{"formula": "ilmenite CdSnO3", "sg": "R-3", "xc": "DFT-LDA", "a-axis length [Å]": 5.438, "length of lattice vector c [Å]": 14.73, "measured": "a = 5.453, c = 14.96 Å"}
{"formula": "LaBiO₂I₂", "case": "atomically thin sheet", "xc": "GGA-PBE", "a-axis length [Å]": 4.108, "thickness between the outermost atoms [Å]": 6.220}
{"formula": "Si₂CGe", "sg": "P-4m2", "xc": "GGA-PBEsol", "a-axis length [Å]": 3.419, "length of lattice vector c [Å]": 5.132}
{"formula": "willemite-II silicon nitride", "case": "oxygen incorporated on the nitrogen sublattice, 1 in 16", "xc": "GGA-PBEsol", "a-axis length [Å]": 6.473, "doped-site bond distance d_avg, averaged over the 3 nearest neighbours [Å]": 1.820, "ΔV/V (per-atom volumes) [%]": 0.738}
{"formula": "MnIn₂TiO₆", "sg": "P-6m2", "case": "tin incorporated on the indium sublattice, 1 in 6", "xc": "DFT-LDA", "a-axis length [Å]": 3.338, "length of lattice vector c [Å]": 11.99, "doped-site bond distance d_avg, averaged over the 6 nearest neighbours [Å]": 2.426, "ΔV/V (per-atom volumes) [%]": 1.818}
{"formula": "Mn₂ZrTiO₆", "sg": "R3", "xc": "GGA-PBEsol", "a-axis length [Å]": 5.237, "length of lattice vector c [Å]": 14.14}
{"formula": "BST50", "sg": "Amm2", "xc": "GGA-PBEsol", "a-axis length [Å]": 7.856, "lattice parameter b [Å]": 5.594, "length of lattice vector c [Å]": 5.606}
{"formula": "NbW2", "sg": "P-3m1", "xc": "GGA-PBE", "a-axis length [Å]": 4.555, "length of lattice vector c [Å]": 2.778, "crystallographic density Dx [g/cm³]": 15.32, "average distance from each atom to its closest neighbor [Å]": 2.778, "average bond length from W to its 8 closest atoms [Å]": 2.785}